First-principles data

When Pca2₁ ZrO₂ with Gd on 6.25% and Nb on 6.25% of the cation sites (no applied stress, one SQS realization with cell contents Zr₂₈Gd₂Nb₂O₆₄) is calculated with DFT (r2SCAN) (remark: not checked against measurements), the unit-cell edge length a is 5.298 Å, the lattice parameter b is 5.087 Å and the c-axis lattice parameter is 5.112 Å.
When tetra-auricupride (AuCu) is calculated with RPBE (remark: the lattice has imaginary phonons at 295 K in one or more functionals), the lattice parameter along the a axis is 2.9069 Å and the c-axis lattice parameter is 3.6649 Å. Experiment gives it a = 2.8, c = 3.67 Å (X-ray diffraction).
When Al-substituted rutile TiO₂ with interstitial hydrogen (16-f.u. supercell, 1 Al_Ti, 1 H_i) (lowest-energy configuration in the search, zero-stress geometry, symmetry P1, a ≤ b along the parent rutile axes) is calculated with DFT-PBEsol (remark: not checked against measurements; the rutile cell can't hold a distortion that may lower it), the unit-cell edge length a is 4.560 Å, the b is 4.626 Å, the c-axis lattice constant is 2.937 Å, the V/f.u. is 30.97 Å^3 and the maximum angular distortion of the unit cell from 90° is 0.4 °.
We ran DFT-PBEsol on polar orthorhombic (Pca21) Hf0.5Zr0.5O2 with Ga on 6.25% of the cation sites and compensating vacancies on 1.56% of the O sites ((111) film at +1% biaxial strain, one quasi-random Hf15Zr15Ga2O63 cell) (remark: not checked against measurements) and found that its unit-cell edge length a is 5.262 Å, its lattice parameter b is 5.036 Å and its c-axis lattice parameter is 5.064 Å.